Simulation summary

formula; symmetry; functional; remark; bulk over shear modulus; longitudinal sound speed [km/s]; transverse sound speed [km/s]; mean sound speed [km/s]; Debye temperature [K]; minimum lattice thermal conductivity [W/(m K)]; experiment
Mn₃CrSn₂(PO₄)₆; P1; r²SCAN+U; -; 3.58; 7.07; 3.19; 3.60; 463; 1.4; -
TiNi₆Zn; P4/mmm; DFT-r2SCAN; metallic, and in good metals electrons carry most of the heat; 2.14; 6.19; 3.32; 3.71; 493; 1.4; -
pyrochlore La₂Zr₂O₇; -; DFT-r2SCAN; -; 1.90; 6.93; 3.86; 4.29; 526; 1.4; longitudinal speed of sound = 6.371 km/s (polycrystal, 98.75% dense, ultrasonic reflection), transverse speed of sound = 3.72 km/s (polycrystal, 98.75% dense, ultrasonic reflection), mean speed of sound = 4.126 km/s (polycrystal, 98.75% dense, ultrasonic reflection)
Cu13CrGe3S16; P-43n; DFT-r2SCAN; metallic, and in good metals electrons carry most of the heat; 2.30; 5.35; 2.81; 3.14; 360; 0.90; -
MoOF2; Immm; r²SCAN+U+rVV10; metallic, and in good metals electrons carry most of the heat; 1.80; 5.38; 3.04; 3.38; 428; 1.2; -
Ba3Cu3Sc4O12; I4/mcm; DFT-r2SCAN; -; 1.92; 6.45; 3.58; 3.98; 498; 1.3; -
YRh₂IrC; P4/mmm; DFT-r2SCAN; metallic, and in good metals electrons carry most of the heat; 2.74; 5.38; 2.67; 2.99; 366; 1.0; -
Pt₂NbAl; P6₃/mmc; DFT-r2SCAN; metallic, and in good metals electrons carry most of the heat; 2.94; 4.97; 2.40; 2.70; 317; 0.85; -
Ba3Sr3As2P4; P-62m; r²SCAN+rVV10; -; 1.81; 4.27; 2.41; 2.68; 253; 0.51; -
ScNi4Ag; F-43m; DFT-r2SCAN; metallic, and in good metals electrons carry most of the heat; 2.03; 5.76; 3.14; 3.51; 445; 1.2; -
V4Ge2C; Pbam; DFT-r2SCAN; metallic, and in good metals electrons carry most of the heat; 1.74; 7.02; 4.00; 4.45; 566; 1.5; -
MgRuIr₂; P4/mmm; DFT-r2SCAN; metallic, and in good metals electrons carry most of the heat; 1.66; 5.28; 3.05; 3.39; 413; 1.1; -
Y6SnAs2Te3; C2/m; r²SCAN+rVV10; metallic, and in good metals electrons carry most of the heat; 1.59; 4.63; 2.71; 3.00; 295; 0.61; -
Mn2Pt5Cu; I4/mmm; DFT-r2SCAN; metallic, and in good metals electrons carry most of the heat; 2.28; 4.56; 2.40; 2.69; 327; 0.87; -
AgAsO2; C2; DFT-r2SCAN; -; 2.85; 3.64; 1.78; 2.00; 233; 0.61; -
Sr₃La₂N₄; C2/m; DFT-r2SCAN; -; 1.71; 4.16; 2.38; 2.65; 283; 0.64; -
CaY₂O₂; I4/mmm; r²SCAN+rVV10; metallic, and in good metals electrons carry most of the heat; 1.72; 4.94; 2.83; 3.14; 315; 0.67; -
Sc₂Ir₅GaSi₂; P4/mbm; DFT-r2SCAN; metallic, and in good metals electrons carry most of the heat; 2.14; 5.27; 2.83; 3.16; 381; 1.0; -
As2P; Cm; r²SCAN+rVV10; -; 1.45; 3.68; 2.20; 2.44; 255; 0.56; -
La2PdPt3P4; P-4m2; DFT-r2SCAN; metallic, and in good metals electrons carry most of the heat; 2.40; 4.78; 2.47; 2.77; 314; 0.79; -
WIrPt; Imm2; DFT-r2SCAN; metallic, and in good metals electrons carry most of the heat; 1.96; 5.14; 2.84; 3.16; 382; 0.99; -
Y₂CrPt₄Ge₃; P4̄m2; DFT-r2SCAN; metallic, and in good metals electrons carry most of the heat; 6.42; 3.91; 1.41; 1.60; 180; 0.54; -
La₂MgNi₁₆; R3m; DFT-r2SCAN; metallic, and in good metals electrons carry most of the heat; 2.17; 5.38; 2.87; 3.21; 407; 1.1; -
V3Fe3Al2; R3m; DFT-r2SCAN; metallic, and in good metals electrons carry most of the heat; 1.45; 7.36; 4.41; 4.88; 633; 1.7; -
Nb₁₃In₂; P1̄; DFT-r2SCAN; metallic, and in good metals electrons carry most of the heat; 3.88; 5.00; 2.19; 2.47; 279; 0.75; -
Ba8RhPdPt2; Cmmm; DFT-r2SCAN; metallic, and in good metals electrons carry most of the heat; 2.21; 2.65; 1.41; 1.57; 133; 0.25; -
Sc₃Ni₆Ge₂; Im3̄m; DFT-r2SCAN; metallic, and in good metals electrons carry most of the heat; 1.84; 5.91; 3.32; 3.69; 456; 1.2; -
YCo₂B₆; Immm; DFT-r2SCAN; metallic, and in good metals electrons carry most of the heat; 1.60; 8.78; 5.13; 5.69; 821; 2.5; -
Ba3HfTa4O15; Pc; DFT-r2SCAN; -; 1.90; 5.90; 3.28; 3.65; 451; 1.2; -
NbMnFe; Imma; DFT-r2SCAN; metallic, and in good metals electrons carry most of the heat; 1.55; 5.79; 3.41; 3.78; 469; 1.2; -
K2As2P; Fmmm; r²SCAN+rVV10; -; 1.83; 3.34; 1.88; 2.09; 201; 0.41; -
Cs₂TiP₄O₁₃; P1̄; DFT-r2SCAN; -; 1.49; 3.94; 2.34; 2.59; 307; 0.76; -